DFT results

[AMSET without the carriers' screening of phonons (r2SCAN's bands fitted to HSE06's, with spin-orbit coupling)] wurtzite-derived Mg2PN3: p-type carrier mobility at 900 K computed with AMSET = 3 cm²/(V s), p-type PF_max (AMSET, 900 K) = 6.3 μW/(cm K²), AMSET thermopower at 900 K for 10¹⁹ cm⁻³ hole doping = 515 uV/K, figure of merit zT at 900 K and optimal hole doping, using an assumed value of κl = 0.43, second-best-axis μp at 900 K computed with AMSET = 2 cm²/(V s), Fröhlich scattering rate for holes in the pristine material at 900 K = 434.1 per ps
[r2SCAN] BiNaCs2Cl6 (Fm-3m): volume = 32.2 A^3/atom [measured: volume = 31.87 Å³/atom (298 K, diffraction)]
[an optimally tuned hybrid (PBE-based, with a spin-orbit correction)] delafossite AlAgO2 (R-3m): theoretical lowest direct band gap minus fundamental band gap from the optimally tuned hybrid = 1.29 eV
[r2SCAN] Sn2Ag3Ge3P6 (I-43m): magnetic moment = 0.00 μB per atom